According to rev-vdW-DF2, GaAlO3 [R3m] (+1% biaxial strain in the (0001) plane) has an energy relative to the unstrained cell of 0.977 meV/atom. According to DFT (PBEsol), Pd [#225] ((001) in-plane biaxial strain of +2.25%) has a volume of 14.7 Å³/atom. Experimentally, unstrained Pd (Fm-3m) has a volume of 14.75 Å³/atom (diffraction). According to DFT (PBEsol), In2PAs [#156] (remark: without LO-TO splitting) has a highest zone-center phonon of 301 cm-1. At the MACE-MPA-0 (machine-learned potential) level, ZnCSe3 [R-3c] shows a formation energy of 0.23 eV/atom. According to TASK, Ga2ScN3 [#119] (same cell size and shape as Ga2AlN3) (remark: doubtful) has an electron effective mass of 0.32 m_e. At the DFT (PBE) level, sulvanite-type Cu3VSe4 shows a theoretical smallest direct gap of 1.219 eV. At the PBEsol+SOC level, rhombohedral BaTiO3 shows a theoretical smallest direct gap of 2.478 eV. In experiments on BaTiO3 (tetragonal, P4mm), the smallest direct gap is 3.05 eV (single crystal, 298 K, from k^2 extrapolation, optical absorption edge). At the PBE+rVV10L level, zinc-blende GaP ((001) in-plane biaxial strain of -1.5%) shows a volume of 20.2 Å³/atom. In experiments on unstrained GaP (F-43m), the volume is 20.24 Å³/atom (diffraction). At the rigid-ion Morse (force field) level, MgAl2O4 spinel [Fd-3m] (-3% uniaxial strain along [001]) shows a volume of 9.3 Å³/atom. When unstrained MgAl2O4 (Fd-3m) is measured, the volume is 9.87 Å³/atom (diffraction). At the revPBE level, C [#227] ((001) in-plane biaxial strain of -2%) shows an electron effective mass of 0.40 m_e. As measured, unstrained C (diamond, Fd-3m) has an electron mass of 0.386 m_e (single crystal, conductivity, time-resolved cyclotron resonance). According to DFT (PBEsol), zinc-blende ZnS (under +4.5% shear between [001] and [110]) has a mean distance to the nearest neighbour of 2.306 Å, a shortest distance from S to its first shell of neighbours of 2.306 Å and a longest distance from S to its first shell of neighbours of 2.330 Å. According to DFT (PBEsol), alpha-GeTe [#160] has a volume of 26.2 Å³/atom. As measured, GeTe (Fm-3m) has a volume of 27.27 Å³/atom (diffraction). At the EAM (force field) level, AgAl5 [#10] shows a bulk modulus of 91 GPa. At the WC level, CsK2Bi [#225] shows a volume of 41.3 Å³/atom. At the PBE0@PBE level, PbHCl [#129] shows a theoretical band gap of 3.01 eV. At the GW (G₀W₀@PBE) level, wurtzite AlN [#186] (P = 10 GPa) shows a theoretical band gap of 6.09 eV. In the lab, AlN (P63mc) at ambient pressure shows a band gap of 6.28 eV. At the DFT (PBEsol) level, fluorite-type SnO2 shows a formation energy of -1.53 eV/atom. Experimentally, SnO2 (rutile, P42/mnm) has a formation enthalpy of -138.8 kcal/mol. According to GW (G₀W₀@LDA), 2H-SnS2 [#164] ((0001) in-plane biaxial strain of -1%) has a theoretical smallest direct gap of 2.648 eV. When unstrained SnS2 (CdI2 type, P-3m1) is measured, the smallest direct gap is 2.88 eV (single crystal, forbidden direct transitions, optical absorption). At the optB86b-vdW level, ScInN2 [#166] (under +5.4% shear between [0001] and [1-100]) shows an energy relative to the unstrained cell of 9.239 meV/atom and a shear stress of 4.527 GPa. According to SevenNet-0 (machine-learned potential), Mo3ZrN4 [#187] has an elastic constant C44 of 58.79 GPa, a Poisson's ratio (Hill average) of 0.415, a longitudinal speed of sound in a polycrystal of 6.599 km/s, a transverse speed of sound in a polycrystal of 2.512 km/s and an elastic Debye temperature of 384.5 K. At the r2SCAN meta-GGA level, NiCuAl2 [P4/mmm] shows a formation energy of -0.47 eV/atom. At the GFN1-xTB (tight binding) level, SbAl3As4 [#215] (remark: without LO-TO splitting) shows a highest zone-center phonon of 321 cm-1. At the DFT (PBEsol) level, HfTa2CN2 [#156] shows a resistivity times mean free path, ρλ (in the basal plane) of 6.489 10⁻¹⁶ Ω m², a resistivity times mean free path, ρλ (along c) of 7.470 10⁻¹⁶ Ω m², a Poisson's ratio (Hill average) of 0.271, a longitudinal speed of sound in a polycrystal of 6.141 km/s, a transverse speed of sound in a polycrystal of 3.444 km/s and an elastic Debye temperature of 513.6 K. According to r2SCAN meta-GGA, AlB2-type NbB2 (-1% uniaxial strain parallel to [0001]) has a resistivity times mean free path, ρλ (in the basal plane) of 6.314 10⁻¹⁶ Ω m², a resistivity times mean free path, ρλ (along c) of 5.765 10⁻¹⁶ Ω m², an energy relative to the unstrained cell of 1.025 meV/atom and a uniaxial stress, positive in tension of -3.401 GPa.